We ran PBEsol on MgGeN2 (P3m1) (-2% biaxial strain in the (0001) plane) and found that its V/N is 11.6 Å³ per atom.
We ran PBEsol on cubic BaZrO3 (Pm-3m) and found that its V/N is 14.7 Å³ per atom. As measured, it has a volume of 14.73 Å³/atom (diffraction).
When TaNbSb2 (P1) (Imm2 order) is calculated with PET-OMAD-S (machine-learned potential), the V/N is 20.7 Å³ per atom.
When Ba2PbZr3O9 (P4/mmm) (at 5 GPa) is calculated with r²SCAN, the V/N is 14.3 Å³ per atom.